trigonal Mo2Zn (space group P-3m1) was studied in PBEsol, where its E_f equals 0.08 eV per atom. monoclinic NiGa2S4 (space group C2/m) (-4.5% uniaxial strain along [010]) was studied in r2SCAN+rVV10, where its volume equals 18.9 Å³ per atom. Within r2SCAN, NaLuO2 (space group P63/mmc) is found to have a volumetric mass density of 7.216 g/cm3, an average nearest-neighbour interatomic distance of 2.304 angstrom, a length of lattice vector a of 3.307 angstrom, a c of 11.18 angstrom and a ⟨d⟩ from the Lu site to its 6 NNs of 2.235 angstrom. Pt3TeS5 (space group Cm) was studied in rVV10, where its volume equals 20.7 Å³ per atom. Within PBEsol, rhombohedral ordered Cs1.5Li1.5Bi (space group R-3m) (remark: doubtful) is found to have a mean electronic dielectric constant ε∞ of 7.076 and a direction-averaged n(0) of 2.660. Within PBEsol, Zn2SSe (space group Pmc21) (remark: without LO-TO splitting) is found to have a highest-frequency Γ mode without LO–TO splitting of 312 1/cm. orthorhombic ordered In0.25Al0.75N (space group Amm2) (-2.4% uniaxial strain along [100], other dimensions held) was studied in PBEsol, where its calculated bandgap energy equals 1.88 eV. tetragonal SrAcGaO4 (space group I4mm) was studied in DD-RSH-CAM, where its calculated bandgap energy equals 6.19 eV. Within HSE12, cubic Pt3Rh (space group Pm-3m) is found to have a volume of 14.7 Å³ per atom. Within TPSS, orthorhombic OsSb4 (space group C2221) is found to have a volume of 25.8 Å³ per atom. ZnHfN2 (space group P3m1) was studied in G0W0+BSE, where its index of refraction n at a wavelength of 589 nm accounting for electron-hole attraction equals 2.906. TiPdGe (space group Pnma) was studied in PET-OMAD-S (machine-learned potential), where its volume equals 15.2 Å³ per atom. When TiPdGe (P-62m) is measured, the volume is 15.52 Å³/atom (293 K, diffraction).